Formula  Symmetry  System  Theory  Volume [Å³ per atom]  experiment
alpha-yttrium  -  spin polarization neglected  r2SCAN meta-GGA  33.5  Y (P63/mmc): volume 33.79 Å³/atom (diffraction)
K2GeTe4  P21/c  -  r2SCAN meta-GGA  38.5  volume 37.42 Å³/atom (diffraction)
SnCdBr4  C2/m  -  r2SCAN+rVV10  31.4  -
RaSr2O3  P-3m1  -  r2SCAN meta-GGA  19.1  -
MoErSr2O6  P21/c  -  r2SCAN meta-GGA  13.7  -
trinickel boride  Pnma  -  DFT-LDA  8.8  volume 9.48 Å³/atom (293 K, diffraction)
CdKRb3Cl6  R-3c  -  r2SCAN+rVV10  30.1  -
hexagonal GaYO3  P63cm  -  r2SCAN+rVV10  12.2  -